Computed values

With r²SCAN+rVV10, we obtain for K₂SnGeBr₆ (R3) a volume of 35.2 Å³/atom.
Calculations on AgCuZrSe₃ (Pmma) with r2SCAN meta-GGA yield a volume of 22.5 Å³/atom.
Calculations on NaBaFeH7 (C2221) with r2SCAN meta-GGA yield a volume of 11.4 Å³/atom.
With HSE06+D3, we obtain for Hg₂BrF₃ (Cm) a volume of 18.8 Å³/atom.
With r²SCAN+rVV10, we obtain for CsSnI₂Cl (Pnma) a volume of 40.2 Å³/atom.
Calculations on Na₃As₇ (R3m) with r²SCAN+rVV10 yield a volume of 24.1 Å³/atom. Experiment gives Na3As7 (P21/c) a volume of 27.23 Å³/atom (293 K, diffraction).
With r²SCAN+rVV10, we obtain for CsLi₃S₂ (C2/m) a volume of 21.5 Å³/atom.
With r2SCAN meta-GGA, we obtain for Mg₄Hg₃Pb (Im3̄m) a volume of 21.9 Å³/atom.